[HSE06] AlFe4Si2V [R-3m, no. 166]: volume = 11 Å3/atom
[PBEsol] Ge2S3SeSn2 [Cm, no. 8], +2% biaxial strain in (001), no Poisson relaxation: lowest optical phonon frequency at Γ (imaginary shown as negative) = 48.35 cm⁻¹
[PBEsol+DMFT] GaHfRh2 [I4/mmm, no. 139]: largest paramagnetic-state d-shell local moment at long times = 0.098 μB, maximum instantaneous local moment of a d shell = 1.205 μB, ratio of the quasiparticle effective mass to the band mass = 1.097
[PBEsol] NbS6Ta2W [R3, no. 146]: lowest optical phonon frequency at Γ (imaginary shown as negative) = 92.14 cm⁻¹
[r²SCAN] RbS4Sb2Tl [C2, no. 5] (remark: without LO-TO splitting): highest phonon wavenumber at q = 0 (without LO–TO splitting) = 335 cm⁻¹
[PBEsol] CsGaInO4Rb [P2/m, no. 10] (remark: without LO-TO splitting): highest phonon wavenumber at q = 0 (without LO–TO splitting) = 506 cm⁻¹
[PBEsol] BiO6Ra2Sc [Fm-3m, no. 225]: calculated energy band gap = 1.7 eV
[B3PW91] N2SiSr [I-42d, no. 122]: calculated energy band gap = 5.0 eV; vs experiment: N2SiSr (P21/c): band gap = 4.2 eV (powder, diffuse reflectance)
[LDA] B2CuTi2 [Cmmm, no. 65]: D(E) averaged from about 0.2 eV below to about 0.2 eV above E_F = 0.425 states/eV per atom
[vdW-DF-cx] CuNbRu2 [Fm-3m, no. 225]: D(E) averaged from about 0.2 eV below to about 0.2 eV above E_F = 1.144 states/eV per atom, mean Fermi velocity ⟨v_F⟩ = 3.281 10⁵ m/s
[PBEsol] BaSr2Sc3Sn3H3 [R32]: heat of formation = -0.6 eV atom⁻¹
[HSE06] Be2CdS5Zn2 [R3m, no. 160], (11-20) in-plane biaxial strain of +3%: c = 47.89 angstrom, ρ_calc = 3.618 g/cc, mean nearest-neighbour (NN) spacing = 2.240 angstrom, smallest first-neighbour distance of beryllium = 2.110 angstrom, maximum first-shell bond length around beryllium = 2.351 angstrom, (11-20) out-of-plane strain = -2.073 %
[MS-B86bl] Au2BrI [P42cm, no. 101]: conduction-band effective mass = 0.54 mₑ
[HSE06] Nb6W [C2/m]: D(E) averaged from about 0.2 eV below to about 0.2 eV above E_F = 1.043 states/eV per atom
[LDA] beta-gallium(III) oxide [C2/m, no. 12], (001) in-plane biaxial strain of +1%: volume = 11 Å3/atom; vs experiment: unstrained Ga2O3 (C2/m): volume = 10.44 Å³/atom (273 K, diffraction)
[WC] Mg4O8SiSn [P3m1, no. 156] (remark: doubtful: it includes the strain energy of another functional's geometry): heat of formation = -2.5 eV atom⁻¹
[PBEsol] In2BiSbS6 [Pmn21], -0.75% biaxial strain in the (100) plane: lowest optical phonon frequency at Γ (imaginary shown as negative) = 21.50 cm⁻¹
[LDA] HfPtRh2 [P4/mmm, no. 123]: D(E) averaged from about 0.2 eV below to about 0.2 eV above E_F = 0.608 states/eV per atom, mean Fermi velocity ⟨v_F⟩ = 5.021 10⁵ m/s
[PBEsol] AgCuF6 [R-3, no. 148]: lowest optical phonon frequency at Γ (imaginary shown as negative) = 85.60 cm⁻¹
[SevenNet-0 (machine-learned potential)] WSiC2 [Pmc21]: lowest optical phonon frequency at Γ (imaginary shown as negative) = 89.05 cm⁻¹
[r²SCAN] FeMnNb4Ta4 [Cmmm, no. 65], uniaxial strain ε = +1.6% along [010]: D(E) averaged from about 0.2 eV below to about 0.2 eV above E_F = 0.679 states/eV per atom, uniaxial stress (tension positive) = 3.649 GPa
[rVV10] W2SnS3Se3 [Cm], +1.6% biaxial strain in the (001) plane: lowest optical phonon frequency at Γ (imaginary shown as negative) = 36.37 cm⁻¹
[rVV10] At4Ca4ClF3 [I-42m, no. 121]: heat of formation = -2.6 eV atom⁻¹
[BEEF-vdW] GaNbO6Pb2 [P4/mmm, no. 123]: volume = 13 Å3/atom
[PET-OMat-S (machine-learned potential)] GaGeN2Ti4 [P-6m2, no. 187]: heat of formation = -1.2 eV atom⁻¹
[PBEsol] AgAu2S4TiTl [P-42m, no. 111] (remark: doubtful: the cell and its end members may not have kept one structure): ΔE_mix vs. P-43m Ag3TlTiS4 and P-43m Au3TlTiS4 = 0.259 meV atom⁻¹
[r²SCAN] AlAs3In3P [Cm, no. 8] (remark: without LO-TO splitting): highest phonon wavenumber at q = 0 (without LO–TO splitting) = 385 cm⁻¹
[PBEsol] BaCaCd2Zn2 [P-3m1, no. 164]: elastic stiffness c33 = 38.18 GPa, elastic stiffness c44 = 3.20 GPa, polycrystalline Poisson's ratio ν (Hill average) = 0.395
[HISS+SOC] Au2Br4Cs3Rb3 [C2/m, no. 12]: calculated energy band gap = 3.8 eV
[HISS] BeMg2Zn2Te5 [R3m]: volume = 29 Å3/atom
[r²SCAN] AgPd2Sn [P4/mmm, no. 123], keeping the Au2AgSn lattice: ρλ along the c-axis = 21.54 10⁻¹⁶ Ω m²
[rSCAN] CrB-type tantalum monoboride, (001) in-plane biaxial strain of +0.8%: D(E) averaged from about 0.2 eV below to about 0.2 eV above E_F = 0.211 states/eV per atom, mean Fermi velocity ⟨v_F⟩ = 6.592 10⁵ m/s